- Ni2CuRbS4 (space group No. 65): r2SCAN magnetic moment 0.00 Bohr magnetons per atom
- Mn2O5P (space group No. 15): r2SCAN magnetic moment 0.00 Bohr magnetons per atom
- Nb3K3Si2O13 (space group No. 159): r2SCAN+rVV10 shear modulus G 67 GPa, elastic modulus 166 GPa
- Hg4PtCl2 (space group No. 140): r2SCAN+D3 magnetic moment 0.00 Bohr magnetons per atom
- GaY3O6 (space group No. 36): HSE06 computed E_gap 5.49 eV; vs experiment: band gap = 5.49 eV (powder, UV-visible absorption)
- TlMn2SbTe (space group No. 129): r2SCAN magnetic moment 0.00 Bohr magnetons per atom
- In5P3S3 (space group No. 25): r2SCAN+rVV10 computed E_gap 1.14 eV
- KSiBO4 (space group R3): r2SCAN magnetic moment 0.00 Bohr magnetons per atom
- Fe6ScP4 (space group No. 187): r2SCAN ρ_calc 6.36 g/cc, E_coh 4.69 eV atom⁻¹, electronic density of states at the Fermi level N(E_F) 0.52 per eV per atom
- CrThP (space group No. 129): r2SCAN heat of formation -0.84 eV atom⁻¹
- LiSb3O8 (space group No. 12): LDA magnetic moment 0.00 Bohr magnetons per atom
- cubic VSrO3 (space group No. 221): r2SCAN site magnetic moment (max.) 0.82 μB, net magnetization 0.21 T, modulus of the electron spin polarization P(E_F) 99 %, magnetic energy difference ΔE = E_other − E_FM (lowest-energy other order) 4.2 meV per magnetic atom
- CoP (space group No. 62): PBE ρ_calc 6.51 g/cc, energy above the convex hull of competing phases -26 meV atom⁻¹, E_coh 4.85 eV atom⁻¹, electronic density of states at the Fermi level N(E_F) 0.54 per eV per atom; vs experiment: density = 6.402 g/cm³ (x-ray)
- KB2H7 (space group No. 44): r2SCAN heat of formation -0.27 eV atom⁻¹
- ZrCo2Si5 (space group Cmmm): PBE B_0 157 GPa
- AuHg2Te2F (space group No. 4): r2SCAN+D4 atomic volume 26.0 Å^3/atom